Calculated properties

Ga2In2As2PSb (space group Cmm2) by PET-OMat-S (machine-learned potential) => formation energy -0.2 eV/atom
WNbSSe3 (space group P3m1), P = 4 GPa by GFN1-xTB (tight binding) (remark: without LO-TO splitting) => highest zone-center phonon 412 cm-1
NiCoS2 (space group R-3m) by hybrid DFT (HSE06) => density of states within about 0.2 eV of the Fermi level 0.049 states/eV per atom, spin polarisation near the Fermi level -86.38 %, largest spin moment on one atom 0.882 μB
AuCa2Sr (space group P4mm) by DFT-PBEsol => elastic Debye temperature 179.9 K
W2GeP (space group P4mm) by SOGGA11 => lowest optical phonon at the zone centre (negative if imaginary) 117.4 cm⁻¹
AuHf4SiC2 (space group P-6m2) by DFT (r2SCAN) => density of states within about 0.2 eV of the Fermi level 0.446 states/eV per atom
H4MgCdO4 (space group P1) by DFT (r2SCAN) => volume 9 Å³/atom
PdAuSrSi2 (space group I-4m2) by DFT (r2SCAN) => volume 19 Å³/atom
SrMg4Sc (space group F-43m), +1.6% uniaxial strain along [110] by DFT-PBEsol => lowest optical phonon at the zone centre (negative if imaginary) 105.6 cm⁻¹
Ba2TiOS3 (space group Immm) by MACE-MPA-0 (machine-learned potential) => bulk modulus 60 GPa
AlTa2C (space group R3m) by DFT-PBEsol => density of states within about 0.2 eV of the Fermi level 0.335 states/eV per atom, mean Fermi velocity 5.631 10⁵ m/s
ScAlO3 (space group R3c) by hybrid DFT (HSE06) => volume 10 Å³/atom [measured: ScAlO3 (Pnma): volume = 9.30 Å³/atom (283 K, diffraction)]
AlCoRu (space group Cmcm), (001) in-plane biaxial strain of +1.6% by optB88-vdW => density of states within about 0.2 eV of the Fermi level 1.075 states/eV per atom, spin polarisation near the Fermi level -38.12 %, largest spin moment on one atom 1.616 μB
Sn5GeSi3C (space group Cm), (001) in-plane biaxial strain of -4.5% by DFT (r2SCAN) => lowest optical phonon at the zone centre (negative if imaginary) 49.12 cm⁻¹
Cs2Pd2CoS4 (space group Fmmm) by r2SCAN0 => largest spin moment on one atom 1.127 μB
TiW2Ta (space group Imm2) by DFT (r2SCAN) => density of states within about 0.2 eV of the Fermi level 0.865 states/eV per atom, mean Fermi velocity 4.307 10⁵ m/s